Simulation summary

Within r2SCAN+rVV10, cubic Sm2MgS4 [Fd-3m] is found to have a V/N of 25.7 Å3/atom.
Within DFT (r2SCAN), monoclinic Ta5Nb5Mo2 [C2/m] is found to have a V/N of 17.6 Å3/atom.
Measurements on TlPbPS4 (Pnma) find a volume of 25.05 Å³/atom (293 K, diffraction). orthorhombic TlPbPS4 [Pnma] was studied in r2SCAN+rVV10, where its V/N equals 25.0 Å3/atom.
In the lab, SrMgF4 (P21) shows a volume of 13.31 Å³/atom (298 K, diffraction). Within DFT (r2SCAN), SrMgF4 [Cmc21] is found to have a V/N of 13.3 Å3/atom.
Within DFT (r2SCAN), orthorhombic Hf2AlGe3 [Amm2] is found to have a V/N of 17.6 Å3/atom.
In the lab, Ga2S3 (Cc) shows a volume of 21.34 Å³/atom (294 K, diffraction). rhombohedral Ga2S3 [R-3m] was studied in HSE06+D3, where its V/N equals 18.1 Å3/atom.
Cu2ZnSiTeS3 [Pmn21] was studied in DFT (r2SCAN), where its V/N equals 19.8 Å3/atom.
Experimentally, BaCu2O2 (I41/amd) has a volume of 16.48 Å³/atom (diffraction). tetragonal BaCu2O2 [I4_1/amd] was studied in DFT (r2SCAN), where its V/N equals 16.5 Å3/atom.